Sb2Se3 (antimony triselenide) [Pnma], two-dimensional (2D) nanosheet, 1-layer slab; LDA; electron affinity: 4.7 eV [observed: Sb2Se3 (Pnma): electron affinity = 4.15 eV]
Al3P2As [P3m1], (11-20) surface, 9.8 Å thick film; PBE+D3(BJ); electron affinity: 4.6 eV
V2SbTeS [P2_1/m], Fe substituting for vanadium (6-fold site), 25% Fe doping; PBEsol; lattice constant a: 6.403 Å; lattice constant b: 3.343 Å; lattice constant c: 9.288 Å; mean distance from the doped site to its 6 nearest neighbours: 2.513 Å; change in volume per atom: 1.742 %
PdNiSi4 [R-3m], (11-20) surface, 5.9 Å thick film; PBEsol; density of states within about 0.2 eV of the Fermi level: 0.483 states/eV per atom
CaNi2P2 [I4/mmm]; revTPSS; density of states within about 0.4 eV of the Fermi level: 0.466 states/eV per atom
W3GeSi5 [Fmm2]; SevenNet-l3i5 (machine-learned potential); volume: 14 Å³ per atom
ordered Ge0.75Si0.25 [P6_3mc]; HSE06@PBE (remark: doubtful: the step to a band edge, which was taken from another method's bands, may not hold here); computed smallest direct gap: 0.766 eV
Ga2PAs [R3m], neutral Ga-on-As antisite (site 2 of 2), 32-atom cell; PBE; computed widest gap near the Fermi level: 0.267 eV; computed gap between filled and empty levels: 0.000 eV [observed: undoped Ga2PAs (alloy, F-43m): band gap = 2.0 eV (300 K)]